4H-SiC, (0001) plane strained biaxially by +1.5% by GW (G0W0 from PBE) => calculated minimum direct energy gap 4.266 eV [lab value: unstrained SiC (3C, F-43m): smallest direct gap = 6.0 eV (298 K)]
wurtzite Si0.5Ge0.5 (space group P63mc) by DFT (PBEsol) => calculated minimum direct energy gap 0.390 eV
Sr2PbZrO6 (space group P4/mmm), at 4.5 GPa by HSE06@PBE => calculated minimum direct energy gap 3.112 eV
sodium niobium chloride NaNbCl6, freestanding sheet, biaxially strained in plane by -1.5% by r2SCAN+D3(BJ)-ATM => calculated minimum direct energy gap 2.604 eV
In5AlP6 (space group Cm) by DFT (PBEsol) => calculated minimum direct energy gap 0.896 eV
SnMg2SiO6 (space group R3) by PBE0@PBE => calculated minimum direct energy gap 6.109 eV
gallium hafnium tantalum oxide GaHfTaO6 (space group P42nm), pressurized to 7.5 GPa by TPSS => calculated minimum direct energy gap 2.642 eV
rocksalt InN by DFT (r2SCAN) => calculated minimum direct energy gap 1.250 eV [lab value: InN (P63mc): band gap = 0.7 eV (photoluminescence)]
hexagonal Y2O3 (space group P-3m1) by PBE0 => calculated minimum direct energy gap 6.645 eV [lab value: Y2O3 (cubic, Ia-3): band gap = 5.6 eV]
ScYAlN3 (space group P3m1) by HSEsol => calculated minimum direct energy gap 2.520 eV
gold oxide Au2O3 (space group Fdd2) by HSE06@PBE => calculated minimum direct energy gap 2.777 eV
In2AlGaP2As2 (space group Fmm2) by AM05 => calculated minimum direct energy gap 0.755 eV
calcium chloride CaCl2 (space group Fm-3m) by hybrid DFT (HSE06) => calculated minimum direct energy gap 6.285 eV [lab value: CaCl2 (Pnnm): band gap = 10.5 eV (single crystal, XPS and quantum yield)]
ZnCd3Se2Te2 (space group P3m1), under uniaxial strain of -4.5% in the [0001] direction by DFT (r2SCAN) => calculated minimum direct energy gap 0.748 eV
HfSnO4 (space group P-4m2) by MS2 => calculated minimum direct energy gap 2.370 eV
beryllium palladium fluoride BePdF6 (space group R-3) by DFT (r2SCAN) => calculated minimum direct energy gap 1.839 eV